{"compound": "Mg2CdZnSe4", "space_group": "R-3m", "method": "MACE-MPA-0 (machine-learned potential)", "wavenumber of the lowest-lying optical phonon at the Brillouin zone centre (negative if imaginary) [cm^-1]": 40.48}
{"compound": "hexagonal TiZnO3", "method": "WC", "computed Eg [eV]": 3.09, "observed": "band gap = 3.06 eV"}
{"compound": "Zn5CdO6", "space_group": "Pmm2, orthorhombic", "system": "(001) biaxial strain, ε = +2.4%", "method": "PBE", "V/N [Å³ per atom]": 13.2}
{"compound": "CsMn2P2", "space_group": "I4/mmm", "system": "spins alternating (110) planes", "method": "PBEsol", "density of states within about 0.4 eV of the Fermi energy [states/eV per atom]": 1.062, "maximum atom-resolved spin moment [Bohr magnetons]": 1.431, "total energy relative to the ferromagnetically initialized calculation [meV per Mn atom]": 165.9, "observed": "CsMn2P2 (I4/mmm): ordered moment = 2.94 μB (for Mn, at 3.5 K, by neutron diffraction, on a powder)"}
{"compound": "GaInSc2Se6", "space_group": "R3, rhombohedral", "system": "(0001) biaxial strain, ε = -1%", "method": "GLLB-SC", "orientationally averaged effective hole mass (harmonic average) [mₑ]": 0.582}
{"compound": "Ti6CN5", "space_group": "P2/m, monoclinic", "system": "(001) biaxial strain, ε = +0.8%", "method": "PBEsol", "V/N [Å³ per atom]": 9.5}
{"compound": "PtNiCu2", "space_group": "R3m", "system": "+1% biaxial strain in the (10-10) plane", "method": "EAM (force field)", "V/N [Å³ per atom]": 12.3}
{"compound": "In2CdS4", "space_group": "Aem2, orthorhombic", "method": "HSE06@PBE", "computed Eg [eV]": 2.17, "observed": "In2CdS4 (Fd-3m): band gap = 2.21 eV (300 K, indirect, reflectivity)"}
{"compound": "ScLaO3", "space_group": "P3m1, trigonal", "method": "SevenNet-l3i5+D3(BJ) (machine-learned potential)", "formation energy [eV atom⁻¹]": -3.43}
{"compound": "SnGeTi2O8", "space_group": "P3, trigonal", "method": "MACE-MPA-0 (machine-learned potential)", "V/N [Å³ per atom]": 23.0}
{"compound": "HgZnS2", "space_group": "P3m1", "method": "PET-OMat-S (machine-learned potential)", "remark": "without LO-TO splitting", "highest optical phonon frequency at Γ [cm^-1]": 308}
{"compound": "GaNi2Nb", "space_group": "P4/mmm, tetragonal", "method": "PET-OMat-S (machine-learned potential)", "wavenumber of the lowest-lying optical phonon at the Brillouin zone centre (negative if imaginary) [cm^-1]": 139.1}
{"compound": "alpha-Sn", "space_group": "Fd-3m, cubic", "method": "PET-OMAD-S (machine-learned potential)", "V/N [Å³ per atom]": 34.8, "observed": "volume = 34.19 Å³/atom (diffraction)"}
{"compound": "zinc-blende AlAs", "space_group": "F-43m", "system": "at 4 GPa", "method": "PBE", "V/N [Å³ per atom]": 22.4, "observed": "AlAs (F-43m) at ambient pressure: volume = 22.67 Å³/atom (diffraction)"}
{"compound": "Ga2Sr", "space_group": "P6/mmm, hexagonal", "method": "r2SCAN", "density of states within about 0.2 eV of the Fermi energy [states/eV per atom]": 0.385, "mean magnitude of the group velocity on the Fermi surface [10⁵ m/s]": 6.079}
{"compound": "LaBiSc2O6", "space_group": "P-3m1", "method": "r2SCAN", "orientationally averaged effective hole mass (harmonic average) [mₑ]": 1.595}